{"compound": "(100) CuH2S4 surface", "space_group": "C2/m", "method": "r2SCAN+rVV10", "surface energy [J/m2]": 0.23}
{"compound": "Al3AsP2", "space_group": "Cmc21", "method": "DFT-r2SCAN", "change of the gap with temperature near 300 K at a fixed lattice, with r2SCAN's phonons [meV/K]": -0.353}
{"compound": "Gd2Zr2O7", "space_group": "Cc", "system": "(010) surface", "method": "DFT-r2SCAN", "surface energy [J/m2]": 1.22}
{"compound": "TaMnCo2Sb2", "space_group": "I-42d", "method": "DFT-r2SCAN", "density [g/cm³]": 9.66, "energy above competing phases [meV/atom]": -1, "cohesive energy [eV/atom]": 4.55, "states at Fermi level [per eV per atom]": 0.34}
{"compound": "molybdic anhydride", "space_group": "Ama2", "observed": "MoO3 (Pnma): formation enthalpy -755.3 kJ/mol (298 K)", "method": "DFT-r2SCAN", "formation energy [eV/atom]": -2.00}
{"compound": "rock-salt lead monoselenide", "observed": "band gap 0.27 eV (cubic, 300 K)", "method": "r2SCAN+rVV10", "calculated band gap [eV]": 0.56}
{"compound": "Hf13Ge2N12", "space_group": "R-3m", "method": "DFT-r2SCAN", "magnetic moment [μB/atom]": 0.00}
{"compound": "Ca12Cr11TaO48", "space_group": "C222", "method": "r2SCAN+U", "volume [Å³/atom]": 13.8}
{"compound": "ThSb3N", "space_group": "P21/m", "method": "r2SCAN+rVV10", "shear modulus [GPa]": 28, "Young's modulus [GPa]": 72}
{"compound": "Fe2AlB2 MAB phase", "observed": "ordered moment 1 μB (orthorhombic AlFe2B2 type, powder, for Fe, magnetometry), saturation moment per atom 0.5 μB (orthorhombic AlFe2B2 type, powder, SQUID magnetometry)", "method": "DFT-r2SCAN", "largest atomic moment [μB]": 1.56, "magnetisation [T]": 0.77, "size of the spin polarisation at Fermi level [%]": 77, "lead of parallel spins over the best other order [meV per magnetic atom]": 14}
{"compound": "Sc2Hf2ZrN5", "space_group": "I4/mmm", "method": "DFT-r2SCAN", "shear modulus [GPa]": 180, "Young's modulus [GPa]": 436}
{"compound": "(111) TiW2B4 surface", "space_group": "Pmma", "method": "DFT-r2SCAN", "surface energy [J/m2]": 2.69}
{"compound": "(110) HfZn surface", "space_group": "Pm-3m", "method": "DFT-r2SCAN", "surface energy [J/m2]": 1.95}
{"compound": "high-temperature yttrium orthoborate", "space_group": "C2/c", "method": "DFT-r2SCAN", "shear modulus [GPa]": 51, "Young's modulus [GPa]": 134}
{"compound": "AuScO2", "space_group": "P63/mmc", "method": "G₀W₀@r2SCAN (with r2SCAN's spin-orbit coupling added)", "calculated least direct gap by G0W0 with spin-orbit coupling [eV]": 3.23, "calculated excess of the least direct gap over the band gap by G0W0 with spin-orbit coupling [eV]": 0.00}
{"compound": "Cs3NdO3", "space_group": "C2/m", "method": "r2SCAN+rVV10", "remark": "4f moments left out", "magnetic moment [μB/atom]": 0.00}
{"compound": "monticellite (calcium magnesium orthosilicate)", "space_group": "Pnma", "method": "an estimate of Ce³⁺'s light (r2SCAN+U ΔSCF and a learned potential's force constants, scaled to measurement)", "estimated energy of Ce³⁺'s 5d-4f emission [eV]": 3.10}
{"compound": "(0001) ε-NiIn surface", "space_group": "P6/mmm", "method": "DFT-r2SCAN", "adsorption energy of whole H2S in r2SCAN [eV]": -0.60}
{"compound": "HgIn14Ge6S28", "space_group": "P1", "method": "r2SCANh", "density [g/cm³]": 4.51, "energy above competing phases [meV/atom]": 84}
{"compound": "Pb2ZrTiO6", "space_group": "P4mm", "observed": "PbZr0.5Ti0.5O3 (alloy): bulk modulus 76 GPa (ceramic, sample possibly porous)", "method": "DFT-r2SCAN", "bulk modulus [GPa]": 108}
{"compound": "(11-20) SiBCP surface", "space_group": "P3m1", "method": "r2SCAN+rVV10", "surface energy [J/m2]": 2.07}
{"compound": "Bi31TcAs16TeS31", "space_group": "Pm", "method": "r2SCAN+rVV10", "remark": "the magnetic order is undecided", "largest atomic moment [μB]": 1.38, "magnetisation [T]": 0.00, "lead of parallel spins over the best other order [meV per magnetic atom]": -1}
{"compound": "Ag5In2O6", "space_group": "P-31m", "method": "DFT-r2SCAN", "volume [Å³/atom]": 14.2}
{"compound": "HfTi2O", "space_group": "Cmmm", "method": "DFT-r2SCAN", "bulk modulus [GPa]": 161}
{"compound": "sodium metabismuthate", "space_group": "Pnma", "method": "DFT-r2SCAN", "bulk modulus [GPa]": 104}
{"compound": "Al3VO6", "space_group": "R32", "method": "r2SCAN+U", "volume [Å³/atom]": 8.9}
{"compound": "MgZn2BeO4", "space_group": "I-42m", "system": "neutral O-site vacancy (V_O), oxygen-rich environment", "method": "DFT-r2SCAN", "formation energy [eV]": 4.84}
{"compound": "ReRuOs2", "space_group": "Cmcm", "method": "DFT-r2SCAN", "density [g/cm³]": 19.78, "energy above competing phases [meV/atom]": -6, "cohesive energy [eV/atom]": 7.62, "states at Fermi level [per eV per atom]": 0.55}
{"compound": "NaGeB3", "space_group": "R-3m", "method": "diffusion Monte Carlo on cohesion (with LDA's fixed nodes)", "cohesive energy by diffusion Monte Carlo [eV per atom]": 4.66}
{"compound": "Co2GeAs3", "space_group": "P21", "system": "(100) surface, slab: large", "method": "RPBE", "adsorption energy of H by RPBE [eV]": -0.08, "adsorption energy of S by RPBE [eV]": -0.43, "adsorption energy of H less that of S by RPBE [eV]": 0.35}
{"compound": "(311) Mg2Ir5AlB2 surface", "space_group": "P4/mbm", "method": "DFT-r2SCAN", "work function [eV]": 4.72}
{"compound": "PbZn26Te27", "space_group": "F-43m", "method": "DFT-HSE06", "calculated band gap with spin-orbit coupling [eV]": 1.27}